Computed values

According to BEEF-vdW, Ag8Cd (I4/mmm) has a DOS within ~0.2 eV of E_F of 0.308 states/eV per atom. At the DFT-LDA level, tetragonal TaNbCo₃Al₃ (P4mm) (+1% biaxial strain in the (001) plane) shows a DOS within ~0.2 eV of E_F of 0.832 states/eV per atom. At the PET-OMat-S (machine-learned potential) level, triclinic Ag₂HgGeSe₂Te₂ (P1) (P1 order with 50% unlike pairs) shows a Voigt–Reuss–Hill shear modulus of 8.22 GPa, a polycrystalline Young's modulus (Hill) of 22.49 GPa, a frequency of the highest optical mode at Γ in the computed cell of 233.0 cm-1, an energy relative to the ordered C2 structure of 49.13 meV per atom, a ν (Hill average) of 0.368 and a longitudinal wave speed c_L in a polycrystal of 2.557 km/s. According to PET-OMat-S (machine-learned potential), B1 zinc monoxide (-0.75% uniaxial strain along [001]) has a volume of 10.2 Å³ per atom. When unstrained ZnO (P63mc) is measured, the volume is 11.90 Å³/atom (293 K, diffraction). At the DFT-LDA level, cubic Co₃Si (Pm3̄m) shows a calculated energy gap of 0.00 eV. In the lab, Co3Si (phase not stated) shows a band gap of 0 eV (metallic, no gap). At the r2SCAN meta-GGA level, monoclinic In₂GaP₂As (Cm) shows a volume of 24.6 Å³ per atom. At the DFT (PBEsol) level, monoclinic PbMg₂Zn₂SeTe₄ (Cm) shows a ΔH_f of -0.58 eV atom⁻¹. According to r2SCAN meta-GGA, ZrWCSi (R3m) has a DOS within ~0.2 eV of E_F of 0.252 states/eV per atom and a mean magnitude of the group velocity on the Fermi surface of 3.237 10⁵ m/s. At the r2SCAN+D3(BJ) level, monoclinic AsSb₅ (Cm) shows a volume of 31.6 Å³ per atom. At the DFT (PBEsol) level, orthorhombic MgRh₄Ga₃ (Cmmm) shows a ΔH_f of -0.73 eV atom⁻¹. According to HSE06 hybrid DFT, trigonal Sr₂CdH₆ (P3̄m1) has a calculated energy gap of 1.91 eV. According to CHGNet 0.3.0 (machine-learned potential), trigonal LiAgVF₆ (P312) (remark: without LO-TO splitting) has a highest optical phonon frequency at Γ of 491 cm-1. At the DFT (PBEsol) level, Mg2TeO5 (Cmcm) shows a ΔH_f of -1.99 eV atom⁻¹. According to SevenNet-l3i5 (machine-learned potential), triclinic ZnGaAlSe₃Te (P1) has a softest optical mode frequency at q = 0 (negative if unstable) of 67.14 cm-1. According to HSE06 hybrid DFT, tetragonal PrNiSi (P4/nmm) has a DOS within ~0.2 eV of E_F of 0.585 states/eV per atom, a spin polarization around the Fermi energy of 22.29 % and a highest spin moment of any atom of 2.045 μB. At the HSE06 hybrid DFT level, rhombohedral Hg₂Zn₅S₅Se₂ (R3m) (+1.6% biaxial strain in the (0001) plane) shows an out-of-plane strain normal to (0001) of -1.058 %. At the DFT (PBEsol) level, rhombohedral WZr₂Mo₂C₅ (R3m) shows a volume of 11.1 Å³ per atom. According to r2SCAN meta-GGA, tetragonal Pd₄Ge (P4/nbm) has a volume of 15.7 Å³ per atom. According to rev-vdW-DF2, trigonal Ti₂MoS₂Se₄ (P3m1) has a volume of 21.0 Å³ per atom. At the r2SCAN meta-GGA level, rhombohedral Cd₄HgSe₂Te₃ (R3m) (at 1 GPa) shows a calculated minimum vertical band gap of 0.360 eV. According to HSE06 hybrid DFT, monoclinic Ag₇AuAl₂Sb (Cm) has a calculated energy gap of 0.00 eV. According to PET-OMAD-S (machine-learned potential), HfScCu2Si2 (P21/m) (-2.4% biaxial strain in the (100) plane) has a volume of 14.6 Å³ per atom. According to vdW-DF3-opt2, cubic Ba₂CdSeO₆ (Fm3̄m) has a softest optical mode frequency at q = 0 (negative if unstable) of 31.49 cm-1. According to r2SCAN+SOC, TaMo6 (R-3m) (remark: doubtful: it includes the strain energy of another functional's geometry) has a total energy with respect to the I4/mmm structure of 3.84 meV per atom.